BiSbSeTe2 (P2_1/m), freestanding sheet, 2 layers thick | HSE06@PBE | theoretical E_gap 0.76 eV
AlGa2In2P5 (Cm), neutral antisite Al on the P sublattice (next to 4 In), 30-atom simulation cell, with respect to the elemental phases | PBEsol (remark: doubtful: it includes the strain energy of another functional's geometry) | energy of formation 2.51 eV
Si7Ge5N16 (P1), Ce substituting for Ge (site 1 of 5), 1 in 5 | PBEsol | unit-cell edge length a 5.806 Å | cell length b 7.971 Å | c-axis lattice parameter 8.194 Å | avg. dopant–NN distance (4 neighbors) 2.170 Å | per-atom volume change ΔV/V0 3.724 %
cupric oxide (CuO) (P4_2/mmc), (101) surface, 10.2 Å thin film | SevenNet-l3i5 (machine-learned potential) | specific surface energy 0.60 J m-2
GaInSeTe (P3m1), freestanding sheet, layer count 1 | LDA | formation enthalpy -0.36 eV/atom
(0001) C40 niobium disilicide surface, 10.9 Å thin film | PBEsol | electronic DOS in a window of about ±0.2 eV centered on the Fermi energy 0.750 states/eV per atom
AlGaIn2P4 (Pm), Si atom occupying a P lattice site (site 2 of 4), with 25% silicon | r2SCAN | unit-cell edge length a 6.742 Å | cell length b 3.976 Å | c-axis lattice parameter 7.016 Å | avg. dopant–NN distance (4 neighbors) 2.527 Å | per-atom volume change ΔV/V0 2.555 %
Bi2SSb2Te5 (Pm), freestanding sheet, layer count 1 | PBE+D3(BJ) | formation enthalpy -0.12 eV/atom
As4Au4Co4LaY (Pm) | PBEsol | theoretical E_gap 0.00 eV
Al3N5ScY (Cm) | PBEsol | volume per atom 10.4 Å3/atom
(11-20) trigonal lithium niobate surface, 5.1 Å thin film | LDA | ionization potential 6.94 eV
Ga2AlP2As (P3m1), (11-20) surface, 7.8 Å film | PBE0@PBE | theoretical E_gap 2.49 eV
CoAl5 (P2/m) | PBEsol | electronic DOS in a window of about ±0.2 eV centered on the Fermi energy 0.385 states/eV per atom | arithmetic mean of the Voigt and Reuss shear moduli 60.17 GPa | Young's modulus (Voigt–Reuss–Hill average) 152.9 GPa | ν (Hill average) 0.271 | polycrystalline longitudinal sound velocity 7.157 km/s | S-wave velocity of the polycrystalline material 4.013 km/s
wurtzite MgO (P63mc), (10-10) surface, 11.4 Å film | r2SCAN | theoretical minimum vertical band gap 3.650 eV [expt.: bulk MgO (rock salt, Fm-3m): band gap = 7.83 eV]
InAlO3 (R3c), (11-20) surface, 5.2 Å film | PBE | theoretical minimum vertical band gap 1.536 eV
GeO4Si (P2) | PBEsol | formation enthalpy -2.25 eV/atom